Compound & Space group & System & Theory & Remark & Highest optical phonon frequency at Γ [cm-1] & lab value \\
\hline
rhombohedral Sc$_3$In$_2$N$_5$ & R$\bar{3}$m & - & PET-MAD-S 1.6 (machine-learned potential) & without LO-TO splitting & 683 & - \\
tetragonal Ge$_3$Si & P$\bar{4}$m2 & - & rev-vdW-DF2 & without LO-TO splitting & 382 & - \\
antifluorite lithium oxide & - & +1.6% biaxial strain in the (111) plane & PBEsol & without LO-TO splitting & 530 & unstrained Li2O (antifluorite, Fm-3m): highest zone-centre phonon 520 cm⁻¹ (powder, Raman spectroscopy) \\
corundum-type indium oxide & - & +1.5% shear strain between [1-100] and [0001] & r2SCAN+D3(BJ) & without LO-TO splitting & 619 & In2O3 (R-3c): highest zone-centre phonon 590 cm⁻¹ (the highest Raman-active mode, of Eg symmetry, at room temperature, by Raman scattering, on a powder) \\
tin disulfide & - & ultrathin sheet & PET-MAD-S 1.6 (machine-learned potential) & without LO-TO splitting & 367 & - \\
orthorhombic CoCd$_2$ & Fddd & - & PET-OMat-S (machine-learned potential) & without LO-TO splitting & 213 & - \\
In2CuSn & P4/mmm & - & PET-OMat-S (machine-learned potential) & without LO-TO splitting & 109 & - \\
TiSi4C5 & I-4m2 & - & PET-MAD-S 1.6 (machine-learned potential) & without LO-TO splitting & 891 & - \\
orthorhombic CdSb$_2$ & Pna2$_1$ & - & PET-MAD-S 1.6 (machine-learned potential) & without LO-TO splitting & 181 & - \\
SnSiO4 & F-43m & - & SevenNet-0 (machine-learned potential) & without LO-TO splitting & 1045 & - \\
Ga2S3 & R-3c & +3.6% biaxial strain in the (0001) plane & CHGNet 0.3.0 (machine-learned potential) & without LO-TO splitting & 336 & unstrained Ga2S3 (Cc): highest zone-centre phonon 407 cm⁻¹ (powder, Raman scattering) \\
CuPt-type InGaP$_2$ & - & +2% biaxial strain in the (0001) plane & PET-OMAD-S (machine-learned potential) & without LO-TO splitting & 339 & unstrained InGaP2 (alloy, F-43m): highest zone-centre phonon 372 cm⁻¹ (infrared transmission) \\
hexagonal silicon carbide & P$\bar{6}$m2 & - & GFN1-xTB (tight binding) & without LO-TO splitting & 891 & SiC (3C (zinc blende), F-43m): highest zone-centre phonon 797.5 cm⁻¹ (292 K, FTIR reflectance) \\
CuSnO2 & P4mm & - & LDA & without LO-TO splitting & 560 & - \\
Cu3Zn2Al5 & Cm & - & PET-OMAD-S (machine-learned potential) & without LO-TO splitting & 369 & - \\
zinc-blende aluminum phosphide & - & -0.8% biaxial strain in the (001) plane & r2SCAN & without LO-TO splitting & 446 & unstrained AlP (F-43m): zone-centre TO phonon 54.6 meV (300 K) \\
tetragonal LaNi$_2$Ge$_2$ & I4/mmm & - & LDA & without LO-TO splitting & 249 & - \\
rhombohedral Pb$_3$ZnSSe$_3$ & R3m & - & PBE & without LO-TO splitting & 284 & - \\
indium monosulfide & - & ultrathin sheet, on the lattice of InSe & PBE & without LO-TO splitting & 253 & - \\
trigonal InGaNAs & P3m1 & - & SevenNet-l3i5 (machine-learned potential) & without LO-TO splitting & 399 & - \\
indium antimonide & - & on the lattice of GaSb & PBE & without LO-TO splitting & 213 & unstrained InSb (F-43m): highest zone-centre phonon 179.5 cm⁻¹ (300 K, THz-TDS and far-FTIR reflectivity) \\
Mo2O3S3 & Cmm2 & - & PET-OMat-S+D3(BJ) (machine-learned potential) & doubtful: it relaxed to a cell whose proportions differ from the given one's by over 8%; without LO-TO splitting & 903 & - \\
hexagonal MgZnNF & P$\bar{6}$m2 & -1% biaxial strain in the (0001) plane & SevenNet-0 (machine-learned potential) & without LO-TO splitting & 434 & - \\
InB3N4 & P3m1 & - & r2SCAN & without LO-TO splitting & 1239 & - \\
tungsten disulfide & - & ultrathin sheet, +2% biaxial strain in its plane & SevenNet-0+D3(BJ) (machine-learned potential) & without LO-TO splitting & 402 & - \\
trigonal Cu$_2$Al$_3$ & P$\bar{3}$m1 & - & PBE & without LO-TO splitting & 340 & - \\
tetragonal B$_2$NP & P$\bar{4}$m2 & - & PBE+D3(BJ) & without LO-TO splitting & 926 & - \\
chalcopyrite AgGaSe2 & I-42d & -3.6% biaxial strain in the (001) plane & r2SCAN & without LO-TO splitting & 247 & unstrained AgGaSe2 (I-42d): highest zone-centre phonon 254.8 cm⁻¹ (Raman scattering) \\
orthorhombic YAlN$_2$ & Pmmn & - & MACE-MPA-0 (machine-learned potential) & without LO-TO splitting & 598 & - \\
HfO2 & P42/nmc & at 8 GPa & PBEsol & without LO-TO splitting & 698 & HfO2 (P21/c) at ambient pressure: highest zone-centre phonon 773 cm⁻¹ (Raman scattering) \\
orthorhombic Ta$_2$SiGe & Pmm2 & +0.5% uniaxial strain along [010] & PBEsol & without LO-TO splitting & 370 & - \\
tetragonal RhCo$_3$Ni$_4$Al$_8$ & P4/mmm & - & LDA & without LO-TO splitting & 405 & - \\